{"formula": "tetragonal Rb8Pd3PtGe4O16", "sg": "P-4", "xc": "hybrid DFT (HSE06)", "calculated smallest valence-to-conduction band separation at the same k-point [eV]": 1.28, "calculated SOC-corrected band gap [eV]": 1.20}
{"formula": "monoclinic Sr2CeOsO6", "sg": "P21/c", "xc": "hybrid DFT (HSE06)", "calculated smallest valence-to-conduction band separation at the same k-point [eV]": 1.36}
{"formula": "orthorhombic TiTa2O7", "sg": "Ima2", "xc": "hybrid DFT (HSE06)", "calculated smallest valence-to-conduction band separation at the same k-point [eV]": 4.29}
{"formula": "monoclinic WMoO6", "sg": "P21/c", "xc": "hybrid DFT (HSE06)", "calculated smallest valence-to-conduction band separation at the same k-point [eV]": 3.06, "calculated SOC-corrected band gap [eV]": 3.05}
{"formula": "monoclinic FeGa3O6", "sg": "P21/m", "lab value": "Ga1.5Fe0.5O3 (alloy, C2/m): smallest direct gap = 3.68 eV (film, doped, optical transmission), band gap = 2.78 eV (film, doped, optical transmission)", "xc": "r2SCAN+U", "calculated smallest valence-to-conduction band separation at the same k-point [eV]": 3.21, "calculated SOC-corrected band gap [eV]": 3.10}
{"formula": "orthorhombic CaAlB3O7", "sg": "Cmme", "xc": "DFT (r2SCAN)", "calculated smallest valence-to-conduction band separation at the same k-point [eV]": 5.93}
{"formula": "LiInO2", "sg": "R-3m", "lab value": "LiInO2 (tetragonal, I41/amd): band gap = 4.0 eV (powder, UV-vis diffuse reflectance)", "xc": "hybrid DFT (HSE06)", "calculated smallest valence-to-conduction band separation at the same k-point [eV]": 4.10, "calculated SOC-corrected band gap [eV]": 3.98}
{"formula": "tetragonal Cs2Li4O3", "sg": "I4/mmm", "xc": "optB86b-vdW", "calculated smallest valence-to-conduction band separation at the same k-point [eV]": 2.26}
{"formula": "orthorhombic Ba2YInO5", "sg": "Ima2", "xc": "hybrid DFT (HSE06)", "calculated smallest valence-to-conduction band separation at the same k-point [eV]": 3.37}
{"formula": "BaGa2Se3S", "sg": "Ama2", "xc": "hybrid DFT (HSE06)", "calculated smallest valence-to-conduction band separation at the same k-point [eV]": 3.06}
{"formula": "triclinic Ni7Sc2O10", "sg": "P-1", "xc": "r2SCAN+U", "calculated smallest valence-to-conduction band separation at the same k-point [eV]": 3.52}
{"formula": "tetragonal Ac3Si6N11", "sg": "P-421m", "xc": "hybrid DFT (HSE06)", "calculated smallest valence-to-conduction band separation at the same k-point [eV]": 4.55, "calculated SOC-corrected band gap [eV]": 4.39}
{"formula": "orthorhombic inverse perovskite Sr3SiO", "lab value": "band gap = 0.84 eV (powder, diffuse reflectance), optical gap = 0.84 eV (from a Tauc plot for a direct gap, at room temperature, by diffuse reflectance, on a pressed powder)", "xc": "hybrid DFT (HSE06)", "calculated smallest valence-to-conduction band separation at the same k-point [eV]": 0.69, "calculated SOC-corrected band gap [eV]": 0.69}
{"formula": "tetragonal Cu4TiS4", "sg": "I-42m", "xc": "hybrid DFT (HSE06)", "calculated smallest valence-to-conduction band separation at the same k-point [eV]": 2.75, "crystallographic density Dx [g/cc]": 4.47, "energy relative to competing phases [meV per atom]": 5}
{"formula": "tetragonal LuAgOTe", "sg": "P4/nmm", "xc": "hybrid DFT (HSE06)", "calculated smallest valence-to-conduction band separation at the same k-point [eV]": 1.94, "calculated SOC-corrected band gap [eV]": 1.66}
{"formula": "orthorhombic Ga2GeO5", "sg": "Pnnm", "xc": "hybrid DFT (HSE06)", "calculated smallest valence-to-conduction band separation at the same k-point [eV]": 4.48}